compound	symmetry	case	method	remark	result	measured
Ag1 Mn3 Ni2 P3	#38	+0.8% isotropic strain within the (001) plane	PBEsol	-	magnetization M 0.73 μB/atom	-
Pt1 S4 V1	#12	in the VPtSe₄ lattice	PBE+D3(BJ)	-	average nearest-neighbor distance ⟨d_NN⟩ 2.422 Å; average nearest-neighbor distance at the 3-coordinate S site 2.426 Å	-
Co2 Ge6 Ni1	#164	at a pressure of 3 GPa	LDA	-	ΔV/V -1.950 %	-
In2GaAlP4	P3m1	on the lattice of In2GaAlAs4	PET-OMat-S (machine-learned potential)	-	bulk modulus 36 GPa	-
gamma′-Ni3Al	Pm-3m	-	PBEsol	-	enthalpy of formation -0.45 eV atom⁻¹	formation enthalpy -160 kJ/mol, or -0.42 eV per atom (give or take 0.017, at room temperature, by solution calorimetry)
ordered Al₀.₅In₀.₅Sb	#115	-	PET-OMAD-S (machine-learned potential)	without LO-TO splitting	ω_max(Γ) 303 cm^-1	-
Hf3Nb2S10	I4/mmm	-	MACE-MPA-0 (machine-learned potential)	-	lowest q = 0 optical phonon frequency ν_opt (minus sign if imaginary) -51.50 cm^-1	-
Ni1 Pd1	#187	-	revPBE	-	mean atomic volume 13.7 A^3/atom	-